Simulation summary

We ran PBE0@PBE on the (110) ordered In₀.₅Al₀.₅N surface [I-42d] (6.6 Å thick) and found that its VBM depth below vacuum is 6.5 eV.
We ran PET-OMAD-S (machine-learned potential) on GaInAlN₃ [C2/m] and found that its cell volume per atom is 10 Å³/atom.
We ran PBEsol on the (10-10) LiGaS₂ surface [P-3m1] (12.2 Å thick) and found that its γ_surf is 0.5 J/m2.
When CdMnZnTe3 [Imm2] is calculated with PET-OMat-S (machine-learned potential), the cell volume per atom is 32 Å³/atom.
We ran PBEsol on the (0001) α-quartz SiO₂ surface [P3₂21] (12.7 Å thick) and found that its mean nearest-neighbour distance is 1.602 Å, its film thickness t from the outermost nuclear positions is 11.82 Å and its minimum distance between any two atoms is 1.524 Å.
When CaPbSnHfO₆ [Pmm2] is calculated with r2SCAN, the calculated bandgap energy is 4.0 eV.
When a neutral vacant O site (Va_{O}) (next to 2 Nb) in B-Nb₂O₅ (oxygen-rich, 28 atoms/cell) is calculated with PW91 (remark: doubtful: it includes the strain energy of another functional's geometry), the ΔEf is 5.8 eV.
We ran r2SCAN on the (11-20) InGa₂P₃ surface [P3m1] (7.9 Å thick) and found that its E_vac − E_CBM is 4.0 eV.
When InSe [R3m] is calculated with PBE, the calculated bandgap energy is 0.3 eV. As measured, InSe (R3m) has a band gap of 1.35 eV (layered bulk crystal, polytype not specified, optical transmission).
When SnBiSbTe₄ [R3m] is calculated with optB88-vdW, the bulk modulus B is 31 GPa.
When a (11-20) film of ThCd2 (about 8 Å thick) is calculated with PBEsol, the unit cell dimension a is 3.376 Å, the b-axis lattice constant is 8.674 Å, the mean nearest-neighbour distance is 3.052 Å and the out-of-plane distance between the outermost atoms is 5.293 Å.
When the (11-20) CuPt-ordered GaAs₀.₅Sb₀.₅ surface [R3m] (8.5 Å thick) is calculated with LDA, the E_vac − E_CBM is 4.1 eV.
We ran PET-OMAD-S+D3(BJ) (machine-learned potential) on a Sb atom occupying a Zn lattice site (Sb_{Zn}) in stannite-type Cu₂ZnSnS₄ (sublattice concentration 1/4) and found that its substitution energy is 2.7 eV.
We ran PBE on the (010) YScInN₃ surface [Imm2] (9.5 Å thick) and found that its calculated bandgap energy is 1.3 eV.
When neutral antisite Na on the Cd sublattice (Na_{Cd}) in NaScHgCd [P4mm] (supercell size: 32 atoms) is calculated with PBEsol, the mean outward NN displacement Δr around the defect is 0.054 Å and the maximum displacement of a host atom from its unrelaxed position is 0.149 Å.
We ran PBE on monoclinic Li₂ZrO₃ and found that its minimum distance between any two atoms is 2.057 Å.
When a Ga atom occupying a Sn lattice site (Ga_{Sn}) (next to 6 Se) in a sheet of ordered SnSe₁.₅S₀.₅ (sublattice concentration 1/12) is calculated with PBEsol, the maximum spin magnetic moment on a single atom is 0.076 μ_B.
When the (0001) surface plane of heazlewoodite (Ni₃S₂) (7.1 Å thick) is calculated with RPBE (remark: doubtful: it includes the strain energy of another functional's geometry), the γ_surf is 1.0 J/m2.
When FeRu [P4/mmm] is calculated with MACE-MPA-0 (machine-learned potential), the Hill shear modulus is 85.56 GPa, the VRH Young's modulus is 223.0 GPa, the c11 is 316.9 GPa, the c12 is 50.48 GPa, the c13 is 189.8 GPa and the c33 is 255.3 GPa.
We ran PBE on the (0001) Mn₃Pt surface [P6₃/mmc] (7.9 Å thick) (remark: doubtful: it includes the strain energy of another functional's geometry) and found that its γ_surf is 2.5 J/m2.
We ran PBEsol on a Ga atom occupying an Al lattice site (Ga_{Al}) (next to 8 Rh) in IrRh₄Al₅ [P4/m] (sublattice concentration 1/15) and found that its substitution energy is 0.8 eV.
We ran r2SCAN on the (001) TiCu₂ surface [Cmcm] (6.5 Å thick) and found that its electronic density of states near the Fermi level (within about 0.2 eV) is 0.803 states/eV per atom.
When a sheet of HfSn₃S₈ [C2/m] (1 monolayer) is calculated with PBE, the VBM depth below vacuum is 6.9 eV.
When ordered ZnGeAs₁.₅P₀.₅ [C2] is calculated with SevenNet-l3i5 (machine-learned potential), the bulk modulus B is 66 GPa.